First-principles data

crystal & symmetry & case & measured & theory & remark & result \\
\hline
BiF4K & Cmmm & - & - & RPBE & - & formation energy -2.63 eV per atom \\
intermetallic MnCoPd$_{2}$ & Pmmm & uniaxial [001] strain of -0.5% & - & MACE-MPA-0 (machine-learned potential) & - & V/N 14.2 A^3/atom \\
Pt$_{3}$Te$_{2}$ (platinum telluride) & - & two-dimensional structure, biaxially strained in plane by -1% & - & PET-OMat-S (machine-learned potential) & without LO-TO splitting & ω$_{max}$(Γ) 178 cm-1 \\
wurtzite gallium antimonide & - & - & GaSb (P63mc): band gap 0.84 eV (nanostructure, monochromated valence EELS onset) & HSE06 hybrid DFT & - & calculated E$_{g}$ 0.25 eV \\
indium monosulfide & Fm-3m & - & - & PET-OMAD-S (machine-learned potential) & - & total energy with respect to the Pnnm structure 71.80 meV/atom \\
wurtzite CdTe & P63mc & - & a = 4.57, c = 7.47 Å, density 5.9 g/cm³ (wurtzite, 300 K) & DFT (PBE) & - & cell parameter a 4.676 angstrom; lattice constant c 7.665 angstrom; crystal density 5.492 g cm⁻³; mean nearest-neighbor separation 2.866 angstrom; shortest Te nearest-neighbour distance 2.866 angstrom; longest Te bond length in the first coordination shell 2.871 angstrom \\
Mn3RhN & Pm-3m & at 3 GPa & - & r2SCAN meta-GGA & - & lowest ω$_{opt}$(Γ) (< 0 if imaginary) -171.4 cm-1 \\
InGa$_{3}$Sb$_{4}$ (indium gallium antimonide) & P3m1 & biaxially strained by +1.5% in the (0001) plane & - & DFT (PBE) & - & total energy per atom referenced to zero strain 4.173 meV/atom; mean in-plane stress (negative in compression) 1.352 GPa \\
GeS & - & sheet & - & HSE06 hybrid DFT & - & calculated E$_{g}$^dir 1.941 eV \\
intermetallic Mn$_{2}$CuZn & P4/mmm & with the lattice vectors of Mn$_{2}$AuZn & - & DFT (PBEsol) & - & net spin moment 0.00 μB per atom \\
TiGe$_{2}$O$_{6}$ & C2 & with the lattice vectors of TiSi$_{2}$O$_{6}$ & - & DFT (PBEsol) & - & calculated E$_{g}$^dir 4.273 eV \\
Ti2ReRu & Fm-3m & - & - & DFT (PBE) & - & calculated E$_{g}$ 0.00 eV \\
SiGe & Imm2 & uniaxial [100] strain of -1.6% & - & GFN1-xTB (tight binding) & - & V/N 23.0 A^3/atom \\
intermetallic RhCo & P-6m2 & biaxially strained by -1.2% in the (10-10) plane & - & DFT (PBE) & - & calculated E$_{g}$ 0.00 eV \\
Bi$_{2}$Se$_{2}$Te & - & two-dimensional structure & - & r2SCAN meta-GGA & - & IP 6.21 eV \\
zirconium diselenide & - & two-dimensional structure & - & GFN1-xTB (tight binding) & - & average two-dimensional elastic modulus E$_{2D}$ 44.80 N/m \\
half-Heusler PtTiGe & - & uniaxial [001] strain of +1.6% & - & PET-OMAD-S (machine-learned potential) & - & lowest ω$_{opt}$(Γ) (< 0 if imaginary) 196.1 cm-1 \\
silica & Ima2 & biaxially strained by +1% in the (001) plane & unstrained SiO2 (amorphous, fused silica): band gap 9.0 eV (298 K) & PBE0@PBE & - & calculated E$_{g}$ 8.15 eV \\
Ru2Ni6GeSi3 & Pm & - & - & SevenNet-l3i5 (machine-learned potential) & - & modulus of rigidity (Hill average) 46.54 GPa; E$_{VRH}$ 128.8 GPa; isotropic Poisson ratio (VRH) 0.384; longitudinal sound velocity v$_{l}$ (polycrystalline) 5.486 km/s; transverse elastic wave velocity in the polycrystal 2.381 km/s; elastic-constant Debye temperature T$_{D}$ 349.9 K \\
Mn$_{2}$SbO$_{6}$ & P4$_{2}$/mnm & - & - & PBE+U & - & formation energy -1.90 eV per atom \\
InNa$_{7}$O$_{4}$ (indium sodium oxide) & C2/m & - & - & revPBE & - & density of states within about 0.4 eV of the Fermi energy 0.198 states/eV per atom \\
In$_{2}$GaAlSb$_{4}$ (indium gallium aluminum antimonide) & P-4m2 & - & - & SevenNet-l3i5 (machine-learned potential) & - & B$_{0}$ 36 GPa \\
intermetallic FeCo$_{2}$ & C2/m & uniaxially strained by +1.5% along [001], zero transverse strain & - & DFT (PBEsol) & - & density of states within about 0.2 eV of the Fermi energy 0.929 states/eV per atom; spin polarisation near the Fermi level -55.31 %; maximum atom-resolved spin moment 2.478 μB; total energy per atom referenced to zero strain 2.756 meV/atom; uniaxial stress σ (positive in tension) 5.521 GPa \\
cubic aluminum phosphide & - & - & band gap 2.45 eV (300 K, indirect) & GW (G0W0@PBE) & - & calculated E$_{g}$ 2.34 eV \\